DFT-r2SCAN predicts that MgAgAu2 [Pmmn] has an E_f of -0.4 eV per atom.
DFT-r2SCAN predicts that monoclinic RhHg2Tl2O6 [C2/m, #12] has an E_f of -0.6 eV per atom.
DFT-r2SCAN predicts that CuAl2-type iron distannide has an E_f of 0.1 eV per atom.
DFT-r2SCAN predicts that tetragonal CoCaBN [P4/nmm, #129] has an E_f of -0.8 eV per atom.
r²SCAN+U+rVV10 gives Cs3Fe2I8 [C2/m] an E_f of -1.0 eV per atom.
DFT-r2SCAN predicts that cubic Ti2Eu2O7 [Fd-3m, #227] has an E_f of -3.3 eV per atom. In experiments on it, the formation enthalpy is -3647 kJ/mol (powder, 298.15 K, oxide melt solution calorimetry).
DFT-r2SCAN gives Ba5PtAg2O [Cmc21] an E_f of -0.9 eV per atom.
DFT-r2SCAN gives Ti3Pd4 [I4/mmm] an E_f of -0.6 eV per atom.
DFT-r2SCAN predicts that hexagonal Rh2Mg [P63/mmc, #194] has an E_f of -0.3 eV per atom.
DFT-r2SCAN predicts that rhombohedral ordered Mg1.5Zn3.5Ga [R-3m, #166] has an E_f of -0.1 eV per atom.
DFT-r2SCAN predicts that Sc6NS5 [C2/m] has an E_f of -2.1 eV per atom.
DFT-r2SCAN predicts that orthorhombic Sc2MgS3 [Pnma, #62] has an E_f of -1.9 eV per atom.